First-principles data

- Cu₃Ge (P6₃/mmc): r²SCAN formation energy from the elements 0.02 eV atom⁻¹
- TaTe₂ (P6̄m2): rev-vdW-DF2 volume 26.6 Å³/atom; vs measured: TaTe2 (C2/m): volume = 26.32 Å³/atom (diffraction)
- RhBe8Sn3Si4As16 (I-4): r2SCANh magnetic moment 0.03 Bohr magnetons per atom
- ordered Mg₀.₂₅Hg₀.₇₅S (P4̄3m), interstitial Na atom: a hydrogen-like model (on r2SCAN+rVV10's band mass) (remark: a hydrogen-like estimate) donor level below the CBM (DD-RSH-CAM) 0.01 eV, distance of the deepest charge transition level from the closer band edge, calculated with DD-RSH-CAM 0.01 eV
- AlCuSeS (I2₁2₁2₁): r2SCAN+rVV10 incompressibility 83 GPa
- double perovskite WMnBa₂O₆ (Fm3̄m): HSE calculated smallest valence-to-conduction band separation at the same k-point 3.33 eV, crystal density 7.34 g cm⁻³, decomposition energy ΔEd (compound minus competing phases) -45 meV/atom
- Zn₂Li₃SbO₆ (C2/m), (111̄) facet: r²SCAN valence band maximum below the vacuum level 6.35 eV
- SC16 GaAs, (111) facet: r²SCAN r2SCAN energy change on adsorption of CO₂ without dissociation -0.14 eV
- GaNb₂Ti₂C₃ (P6₃/mmc), neutral C vacancy: r²SCAN change in net magnetic moment per vacancy 0.00 μB
- SnMgAsP (I2₁2₁2₁): HSEsol calculated Eg 1.71 eV
- Be₃ZnO₄ (I4̄2m), interstitial Na atom: r²SCAN change in the cell's net magnetic moment due to a single sodium interstitial 0.00 μB
- ScRhZn (Cmcm): r²SCAN incompressibility 126 GPa
- LiCa4Ni (C2/c): r2SCAN+rVV10 elongation of the equilibrium crystal habit 1.24, flatness of the crystal's equilibrium form 1.072, fractional area of the dominant set of symmetry-equivalent faces on the Wulff polyhedron 40 %, average surface energy of the equilibrium crystal shape 0.51 J m⁻², formation energy at a particle size of 5 nm 0.156 eV atom⁻¹, degree of sphericity of the equilibrium crystal habit 0.93
- β-FeMoO4 (C2/m): r2SCAN+U O vacancy formation energy E_vac at the surface 4.21 eV
- trirutile MgSb₂O₆: the study of doping limits (r2SCAN, against HSE06's band edges) upper limit of the Fermi level under n-type doping, measured down from the CBM -1.109 eV, p-type dopability limit above the valence band edge 1.16 eV
- C40 NbSi₂: r²SCAN magnetic moment 0.00 Bohr magnetons per atom
- quadruple perovskite Fe₄Cu₃YO₁₂ (Im3̄): r²SCAN magnetic moment 0.70 Bohr magnetons per atom
- InCuDy (F4̄3m), (111) facet: the study of adsorption in BEEF-vdW (on RPBE's structures) Bayesian error estimate for the OH adsorption energy (BEEF-vdW) 0.34 eV, σ_BEEF-vdW(ΔE_ads(Cl)) 0.21 eV, standard deviation of E_ads(Cl) − E_ads(OH) over the BEEF-vdW ensemble 0.17 eV
- Co2VAl (Fm-3m): r²SCAN formation energy from the elements -0.44 eV atom⁻¹
- WTaKO₆ (R3m): r²SCAN energy gain upon hole self-trapping 0.338 eV, ε_STH − ε_VBM 1.23 eV
- Mn₃MgSr₈Ge₈O₄S₂₄ (I4̄): r²SCAN incompressibility 46 GPa
- ilmenite-type MgSnO3 (R-3): r²SCAN static dielectric constant κ 9.9; vs measured: MgSnO3 (phase not stated): static permittivity = 33 (ceramic, 293 K, at 1 MHz)
- Ti2TaC3 (Pnma), dilute B solute: r²SCAN heat of solution of boron on the carbon sublattice -0.40 eV, E_sol(B_C) at the solubility limit 0.77 eV, change in supercell volume on replacing one carbon atom with boron 2.1 Å^3
- Co₁₂Mn₅Y₂ (R3̄m), neutral Co vacancy: r²SCAN change in net magnetic moment per vacancy -0.58 μB